ZrTi7Si8 [Pmmm]
functional: MACE-MPA-0 (machine-learned potential)
E_form: -0.53 eV atom⁻¹

CsCl-type CsI [Pm-3m]
functional: PET-OMat-S (machine-learned potential)
cell volume per atom: 51.1 A^3/atom
measured: volume 47.62 Å³/atom (diffraction)

orthorhombic Ba2CdGeO5 [Pmm2]
functional: PBEsol
D(E) averaged from about 0.2 eV below to about 0.2 eV above EF: 0.151 states/eV per atom

h-BN [P6_3/mmc], uniaxial strain ∥ [11-20]: +3%, transverse dimensions constant
functional: GFN1-xTB (tight binding)
remark: without LO-TO splitting
ω_max(Γ): 1191 cm⁻¹
measured: unstrained BN (hexagonal layered (h-BN), P63/mmc): highest zone-centre phonon 1365 cm⁻¹ (powder, Raman spectroscopy)

SiO2 [I41/amd]
functional: r²SCAN
cell volume per atom: 8.5 A^3/atom
measured: SiO2 (P3221): volume 12.56 Å³/atom (diffraction)

TaNO [C2/m]
functional: MACE-MPA-0 (machine-learned potential)
cell volume per atom: 13.9 A^3/atom
measured: volume 13.51 Å³/atom (diffraction)

orthorhombic TiSi2O6 [C222], keeping the SnSi2O6 lattice
functional: r2SCAN+SOC
calculated minimum direct band gap: 4.536 eV

rutile GeO2, under biaxial strain of +1% in the (100) plane
functional: MACE-MPA-0 (machine-learned potential)
cell volume per atom: 9.8 A^3/atom
measured: unstrained GeO2 (P42/mnm): volume 9.26 Å³/atom (diffraction)